compound; space group; system; theory; remark; result; measured
Ti4TaIr3; No. 139; -; DFT-r2SCAN; -; formation enthalpy -0.78 eV per atom; -
AgCu3O2; No. 3; at the lattice parameters of InCu3O2; MGGAC; -; computed direct band gap 0.549 eV; -
Ta4InC2P; No. 187; -; DFT-PBEsol; -; "near-Fermi-level density of states (DOS, window half-width ≈ 0.2 eV) 0.378 states/eV per atom; shear modulus (VRH average) 119.9 GPa; Hill Young's modulus E_H 301.9 GPa; second-order elastic constant C11 343.5 GPa; second-order elastic constant C12 91.79 GPa; second-order elastic constant C13 170.7 GPa"; -
W5Mo; No. 123; -; BLYP; -; near-Fermi-level density of states (DOS, window half-width ≈ 0.2 eV) 0.533 states/eV per atom; -
SnSe3; No. 123; -; DFT-HSE06; doubtful; lowest zone-centre optic mode frequency (negative when imaginary) 52.47 1/cm; -
K2CdSiO4; No. 82; -; r²SCAN+D3(BJ)-ATM; -; average electron effective mass 0.47 m_0; -
sphalerite-type CdSe; -; under uniaxial strain of -3% in the [110] direction; DFT-r2SCAN; -; cell volume per atom 28.6 Å³/atom; unstrained CdSe (P63mc): volume 28.05 Å³/atom (diffraction)
Cd2AlNO2; No. 36; -; DFT-r2SCAN; -; formation enthalpy -1.41 eV per atom; -
Sc4HfNbCo6; No. 139; -; DFT-PBEsol; -; net magnetic moment μ 0.22 Bohr magnetons per atom; -
NaIrTe2; No. 164; -; DFT-PBEsol; -; average electron effective mass 0.22 m_0; -
AlNbO4; No. 216; pressurized to 6 GPa; HSE06+BSE; -; "E_X (lowest bright state) 4.232 eV; n(589 nm) with excitonic effects 1.623"; -
Ge2TiF8; No. 12; -; TASK; -; hole effective mass (harmonic mean over directions) 1.296 m_0; -